Compound, Symmetry, System, Method, Remark, Highest zone-center phonon [cm⁻¹], experimental value
RbYTe2, P63/mmc, -, r²SCAN, without LO-TO splitting, 191, -
SiGe, Amm2, -, HSE, without LO-TO splitting, 485, "Si0.5Ge0.5 (diamond-type random alloy, Fd-3m): highest zone-centre phonon 490 cm⁻¹ (film, 300 K, Raman scattering)"
tetragonal HfTi3Mo2Pt2, "I4mm, No. 107", "biaxial ε_∥ = +1.2%, (110) plane", r²SCAN, without LO-TO splitting, 289, -
trigonal Cd3Zn5S8, "P3m1, No. 156", -, PET-OMat-S (machine-learned potential), without LO-TO splitting, 325, -
trigonal InAl2N3, "P-3m1, No. 164", +1% [1-100] uniaxial strain, GGA-PBEsol, without LO-TO splitting, 696, -
rhombohedral tin sesquiselenide, "R-3m, No. 166", using the Sn2Te3 cell parameters, rVV10, without LO-TO splitting, 154, -
AgGaGeS4, I-4, -, r²SCAN, without LO-TO splitting, 391, -
BaZrF6, Cmme, -, LDA, doubtful: it relaxed to a cell whose proportions differ from the given one's by over 8%; without LO-TO splitting, 567, -
cubic LiScAuAl, "F-43m, No. 216", -, LDA, without LO-TO splitting, 382, -
Rb4OCl2, I4/mmm, -, N12, without LO-TO splitting, 273, -
Hg2AgInSe4, I-42m, -, r²SCAN, without LO-TO splitting, 200, -
Th3P4-type Ti3N4, I-43d, -, GGA-PBEsol, without LO-TO splitting, 696, -
hexagonal Sr2NiAuP2, "P-6m2, No. 187", -, HSE, without LO-TO splitting, 293, -
L21 Co2MnSb, -, -, GGA-PBEsol, without LO-TO splitting, 240, -
orthorhombic MgBe3Se3Te, "Pmm2, No. 25", -, PET-OMAD-S (machine-learned potential), without LO-TO splitting, 552, -
BaCaAu2Ag2, P-3m1, at 4 GPa, r²SCAN, without LO-TO splitting, 193, -
zinc-blende beryllium sulphide, -, "biaxial ε_∥ = -0.5%, (111) plane", r²SCAN, without LO-TO splitting, 565, -
Rh2Cu3, R-3m, +1.5% biaxial strain in the (0001) plane, PET-MAD-S 1.6 (machine-learned potential), without LO-TO splitting, 245, -
gallium(III) antimonide, -, "biaxial ε_∥ = -2%, (001) plane", optB86b-vdW, without LO-TO splitting, 221, "unstrained GaSb (zinc blende, F-43m): highest zone-centre phonon 225.6 cm⁻¹ (Raman scattering)"
Fe2CoGe, P4/mmm, -1% biaxial strain in the (100) plane, r²SCAN, without LO-TO splitting, 283, -
cubic Ga4P3As, "P-43m, No. 215", -, GGA-PBEsol, without LO-TO splitting, 350, -
trigonal Hg3Se2Te, "P3m1, No. 156", -, r²SCAN, without LO-TO splitting, 169, -
trigonal HgCd2Zn3Te6, "P3m1, No. 156", -, HISS+SOC, without LO-TO splitting, 195, -
monoclinic Sn2STeSe2, "Cm, No. 8", -, rVV10, without LO-TO splitting, 315, -
Cu3S2, R32, on the lattice of Pd3S2, r²SCAN, without LO-TO splitting, 245, -
gahnite (zinc aluminate), -, -, r²SCAN, without LO-TO splitting, 781, "highest zone-centre phonon 758 cm⁻¹ (single crystal, Raman)"
tetragonal Zr2TiVN4, "I4/mmm, No. 139", -, GGA-PBEsol, not the ground state; without LO-TO splitting, 636, -
trigonal SrLuPt2Ga2, "P-3m1, No. 164", -, GGA-PBEsol, without LO-TO splitting, 206, -
rhombohedral RbRhSe2, "R-3m, No. 166", -, GGA-PBEsol, without LO-TO splitting, 235, -
hexagonal trisodium arsenide, "P63/mmc, No. 194", -, GGA-PBEsol, without LO-TO splitting, 216, -
cubic LiZrPdGa, "F-43m, No. 216", -, PET-OMAD-S (machine-learned potential), without LO-TO splitting, 391, -
tetragonal MgTiIrPt, "I-4m2, No. 119", -, MACE-MPA-0 (machine-learned potential), without LO-TO splitting, 336, -